With r2SCAN+rVV10, we obtain for ZnSi(OH)<sub>6</sub> [P1, No. 1] a density of 3.40 g/cm^3, a decomposition energy (negative if stable) of 19 meV/atom and an E<sub>coh</sub> per atom of 4.25 eV atom⁻¹. With r²SCAN, we obtain for Rh<sub>2</sub>TiAl [P6<sub>3</sub>/mmc, No. 194] a volume per atom of 15 Å³/atom. With HSEsol, we obtain for KAgCl<sub>3</sub> [I4/m, No. 87] a density of 3.34 g/cm^3 and a decomposition energy (negative if stable) of 7 meV/atom. Calculations on LiEuMgF5 [Amm2] with r²SCAN (remark: the magnetic order is undecided) yield a magnetic moment of 0.9 μB/atom. With r²SCAN, we obtain for MnCoIr<sub>2</sub>Si<sub>2</sub> [P2<sub>1</sub>/m, No. 11] a density of 11.37 g/cm^3, an E<sub>coh</sub> per atom of 5.82 eV atom⁻¹ and an electronic density of states at the Fermi level N(E<sub>F</sub>) of 0.339 per eV per atom. Calculations on wurtzite-derived zinc antimony nitride [Cmc2<sub>1</sub>, No. 36] with r²SCAN yield a formation enthalpy of 0.0 eV atom⁻¹. Measurements on Ti5Ge3 (P63/mcm) find a formation enthalpy of -558 kJ/mol, or -0.723 eV per atom (give or take 0.052, by the third law with an estimated entropy, at 298 K, by Knudsen effusion mass spectrometry). With r²SCAN, we obtain for Ti5Ge3 [P63/mcm] a formation enthalpy of -0.8 eV atom⁻¹. With r²SCAN, we obtain for CaZnFe<sub>4</sub>O<sub>8</sub> [R3m, No. 160] a calculated electronic band gap of 0.6 eV.